How well do first-principles methods describe TiP-type HfAs (P63/mmc)?

Lattice constant c
- lab: 12.68 Å (TiAs type, 298 K)
- calculated, r2SCAN meta-GGA: 12.67 Å
- calculated, DFT (PBEsol): 12.66 Å

Lattice constant a
- lab: 3.765 Å (powder X-ray diffraction)
- lab: 3.765 Å (TiAs type, 298 K)
- calculated, DFT (PBEsol): 3.757 Å
- calculated, r2SCAN meta-GGA: 3.787 Å